Calculated properties

1. Co4Sb3AsS4 (P1): DFT-LDA volume per atom 15.3 A^3/atom
2. BaAgP (Cmcm): DFT (PBEsol) volume per atom 25.0 A^3/atom; vs measured: BaAgP (P63/mmc): volume 25.76 Å³/atom (diffraction)
3. PdGeS4 (P2/m): rVV10 volume per atom 20.3 A^3/atom
4. Al5Mn (Amm2): DFT (PBEsol) volume per atom 14.1 A^3/atom
5. Zn5S2SeTe2 (Cm), -2% biaxial strain in the (001) plane: r²SCAN+rVV10 volume per atom 22.7 A^3/atom
6. Rh4CuAl5 (P-6m2): MACE-MPA-0 (machine-learned potential) volume per atom 14.0 A^3/atom
7. HgBaRbSb (F-43m): r2SCAN meta-GGA volume per atom 37.8 A^3/atom
8. Cu2ScMg (P63/mmc): PET-OMat-S (machine-learned potential) volume per atom 16.8 A^3/atom
9. Ge5C (P3m1): PET-OMAD-S (machine-learned potential) volume per atom 18.9 A^3/atom
10. SnSi3 (P3m1), (0001) in-plane biaxial strain of -0.75%: GFN1-xTB (tight binding) volume per atom 23.9 A^3/atom
11. CuNb (P4/mmm): PET-OMat-S (machine-learned potential) volume per atom 15.2 A^3/atom
12. MgZnPbSnSe4 (P2/m): r2SCAN meta-GGA volume per atom 24.0 A^3/atom
13. Al3Fe2Mn (P4/mmm): DFT (PBEsol) volume per atom 11.8 A^3/atom
14. ScAgGaSn (Pmmm): LAK volume per atom 20.6 A^3/atom
15. Ag10PtAu (Fmmm): HSE06 hybrid DFT volume per atom 17.4 A^3/atom
16. β-Mo2N: r2SCAN meta-GGA volume per atom 12.0 A^3/atom; vs measured: volume 11.76 Å³/atom (diffraction)
17. N2H8AtCl (F-43m): PET-MAD-S 1.6 (machine-learned potential) volume per atom 12.2 A^3/atom
18. CuBaP (P63/mmc): DFT (PBEsol) volume per atom 22.4 A^3/atom
19. MnLa2O4 (I4/mmm): vdW-DF2 (remark: not the ground state) volume per atom 15.9 A^3/atom
20. Ni2HfP2 (P-3m1): PET-OMAD-S (machine-learned potential) volume per atom 13.9 A^3/atom
21. InHg2AgSe4 (I-42m), (001) in-plane biaxial strain of -2%: HISS volume per atom 27.9 A^3/atom
22. La2SnPbO2 (P4mm): BEEF-vdW volume per atom 24.5 A^3/atom
23. Pd2LaSrAs2 (C2/m): r2SCAN meta-GGA volume per atom 23.1 A^3/atom
24. Pd3Al (I4/mmm): PET-OMAD-S (machine-learned potential) volume per atom 14.3 A^3/atom
25. L12 Pt3Zr: BEEF-vdW volume per atom 16.8 A^3/atom; vs measured: volume 15.88 Å³/atom (diffraction)
26. SiC (Imm2), under 16 GPa pressure: GFN1-xTB (tight binding) volume per atom 11.3 A^3/atom; vs measured: SiC (R3m) at ambient pressure: volume 10.33 Å³/atom (diffraction)
27. AlIn3Sb2As2 (R3m): MACE-MPA-0 (machine-learned potential) volume per atom 31.0 A^3/atom
28. Sc2Se (P4/nmm): HSE03 volume per atom 22.1 A^3/atom
29. ZnMgS2 (I-42d): DFT (PBEsol) volume per atom 20.8 A^3/atom
30. GaAu2Hf (P4/mmm): DFT (PBEsol) volume per atom 17.6 A^3/atom
31. SnLiKS2 (C2/m): PET-OMAD-S (machine-learned potential) volume per atom 26.0 A^3/atom
32. ZrTi2SiO8 (Cmmm): PET-OMAD-S (machine-learned potential) volume per atom 10.2 A^3/atom